DFT results

Crystal & Space group & Case & Theory & Remark & Result & experiment \\
\hline
hexagonal CdTe & - & - & DFT-LDA & - & atomic volume 33 Å3/atom & CdTe (F-43m): volume = 34.01 Å³/atom (diffraction) \\
ordered HgS$_{0.25}$Se$_{0.75}$ & No. 160 & - & r2SCAN meta-GGA & without LO-TO splitting & maximum zone-center phonon frequency (no LO-TO splitting) 245 1/cm & - \\
AuBiS$_2$ & No. 166 & biaxially strained by +1.5% in the (0001) plane & PET-OMat-S (machine-learned potential) & - & wavenumber of the lowest-lying optical phonon at the Brillouin zone centre (negative if imaginary) 38.88 1/cm & - \\
C$_3$BrN & No. 11 & - & r2SCAN+rVV10+SOC & doubtful & harmonic average of the effective mass of holes over crystal directions 1.366 m₀ & - \\
MgCdZn2S4 & I-4 & - & mBEEF & - & formation energy per atom -1.0 eV/atom & - \\
Ca2AuO2Br & R-3m & -4.5% biaxial strain in the (0001) plane & r2SCAN meta-GGA & - & calculated band gap 3.3 eV & - \\
MnVCo$_6$Al$_4$ & No. 139 & - & r2SCAN meta-GGA & doubtful & atomic volume 12 Å3/atom & - \\
CoPSe & Pmn21 & - & HSE06 hybrid DFT & doubtful: it includes the strain energy of another functional's geometry & formation energy per atom -0.5 eV/atom & - \\
WTa$_2$Al & No. 131 & - & DFT (PBEsol) & - & N(E) within ~0.2 eV of E$_F$ 1.164 states/eV per atom & - \\
ordered Sn$_{0.125}$Ge$_{0.875}$ & No. 115 & - & MACE-MPA-0 (machine-learned potential) & - & atomic volume 25 Å3/atom & - \\
Cs$_2$Sn$_2$Br$_3$Cl$_2$I & No. 38 & - & EV93 & - & conduction-band effective mass 0.23 m₀ & - \\
Ba$_2$SrNb$_2$O$_8$ & No. 166 & - & vdW-DF3-opt2 & - & atomic volume 17 Å3/atom & - \\
Nb$_6$Cu$_3$Ag & No. 38 & - & DFT (PBEsol) & doubtful: it relaxed to a cell whose proportions differ from the given one's by over 8% & K$_0$ 174 GPa & - \\
YPdCdGe2 & I-4m2 & - & MACE-MPA-0 (machine-learned potential) & - & isotropic shear modulus μ (Hill approximation) 27.96 GPa; Young's modulus (Voigt–Reuss–Hill average) 75.97 GPa; c$_{11}$ 125.0 GPa; c$_{12}$ 69.77 GPa; c$_{13}$ 69.38 GPa; c$_{33}$ 139.4 GPa & - \\
SrAl$_2$H$_2$ & No. 164 & same cell size and shape as SrGa$_2$H$_2$ & r2SCAN meta-GGA & doubtful & c-axis unscreened plasma energy 1.627 eV; ρλ figure of merit for c-axis transport 105.4 10⁻¹⁶ Ω m² & - \\
orthorhombic BaGeO$_3$ & - & - & HSE06 hybrid DFT & - & formation energy per atom -2.4 eV/atom & - \\